Cu₁₂Sn₂SiGe (Fmm2, #42), -1% biaxial strain in the (010) plane
functional: DFT (PBE)
average volume per atom: 14 Å3/atom

WS₂ (P6₃/mmc, #194), +1.2% biaxial strain in the (0001) plane
functional: PBE+D3(BJ)
average volume per atom: 18 Å3/atom
lab value: unstrained WS2 (P63/mmc): volume 17.68 Å³/atom (diffraction)

PdCuAuSn (Pmm2)
functional: r2SCAN meta-GGA
average volume per atom: 16 Å3/atom

CO2 (P6422)
functional: DFT (PBEsol)
average volume per atom: 8 Å3/atom
lab value: CO2 (Pa-3): volume 14.82 Å³/atom (150 K, diffraction)

Ba₂SrZr₃O₉ (P3̄m1, #164)
functional: rigid-ion Morse (force field)
average volume per atom: 15 Å3/atom

Mn₃PtO (P4̄m2, #115)
functional: DFT (PBEsol)
average volume per atom: 12 Å3/atom

Y₂CuGa₈ (P4/mmm, #123)
functional: r2SCAN meta-GGA
average volume per atom: 18 Å3/atom

orthorhombic PdSi, +1.6% biaxial strain in the (010) plane
functional: DFT (PBEsol)
average volume per atom: 15 Å3/atom
lab value: unstrained PdSi (Pnma): volume 14.51 Å³/atom (diffraction)

ordered Hf₀.₅Zr₀.₅O₂ (Pc, #7), +1% uniaxial strain along [010]
functional: AM05
average volume per atom: 11 Å3/atom

cubic PbTiO3 (Pm-3m), started as Pm-3m
functional: MACE-MPA-0+D3(BJ) (machine-learned potential)
average volume per atom: 12 Å3/atom
lab value: PbTiO3 (P4mm): volume 12.67 Å³/atom (158 K, diffraction)

Al₂ScInN₄ (R3m, #160)
functional: DFT (PBE)
average volume per atom: 10 Å3/atom

Ru2GeSi (P21), +0.5% biaxial strain in the (001) plane
functional: DFT (PBEsol)
average volume per atom: 14 Å3/atom